Computed values

formula & symmetry & case & functional & average volume per atom [Å³/atom] & measured \\
\hline
ordered ZnS0.5Se0.25Te0.25 & P-4m2 & - & Stillinger-Weber (force field) & 23.0 & - \\
AlSnS2 & R-3m & - & r2SCAN meta-GGA & 21.2 & - \\
LaLuSbTe & R3m & - & optB86b-vdW & 30.5 & - \\
TiAgF6 & P-1 & ε_biax = +1% in the (001) plane & r2SCAN meta-GGA & 14.0 & unstrained TiAgF6 (P-1): volume 14.10 Å³/atom (diffraction) \\
ZrCu2Hg & Fm-3m & - & HSE12 & 16.1 & - \\
CaGe2Ir2 & I4/mmm & - & MACE-MPA-0 (machine-learned potential) & 19.0 & - \\
Sc6Sb2PS3 & C2/m & - & r²SCAN+SOC & 20.4 & - \\
HfTiP & P-62m & - & r2SCAN meta-GGA & 16.0 & - \\
Sc4AsS3 & I4/mmm & - & PET-OMAD-S (machine-learned potential) & 17.8 & - \\
Zr2Pd3Si & R-3m & - & r2SCAN meta-GGA & 16.6 & - \\
LaAg2Al2 & I4/mmm & - & GGA-PBEsol & 20.9 & - \\
cinnabar CdTe & - & - & SevenNet-l3i5 (machine-learned potential) & 32.4 & CdTe (F-43m): volume 34.01 Å³/atom (diffraction) \\
Cd4Mg2STe5 & P3m1 & - & r2SCAN meta-GGA & 32.9 & - \\
Cu2HgGeS3Se & Cm & - & PET-MAD-S 1.6 (machine-learned potential) & 20.7 & - \\
Ta2Co & I4/mcm & - & rVV10 & 15.9 & volume 15.49 Å³/atom (diffraction) \\
PNO2F6 & Cmmm & external pressure of 1.5 GPa & HSE06+D3 & 11.3 & - \\
Ga2Al2Te3S3 & Cm & - & r²SCAN+rVV10 & 24.3 & - \\
ScCd3AlO6 & R3m & external pressure of 16 GPa & GGA-PBEsol & 12.0 & - \\
AlB2-type NbB2 & - & ε_biax = +1.6% in the (10-10) plane & vdW-DF3-opt2 & 9.5 & - \\
ordered InP0.4Sb0.6 & I-4m2 & - & HSEsol & 30.1 & - \\
ZrRuAuZn & Pmmm & - & HSE06 hybrid DFT & 16.3 & - \\
Ti2AlSiGe & Imm2 & - & HSE06 hybrid DFT & 15.3 & - \\
Zr4Rh4Bi3Sb & P-43m & - & optB88-vdW & 22.0 & - \\
alpha-Sn & Fd-3m & at 0.5 GPa & GFN1-xTB (tight binding) & 34.1 & Sn (Fd-3m) at ambient pressure: volume 34.19 Å³/atom (diffraction) \\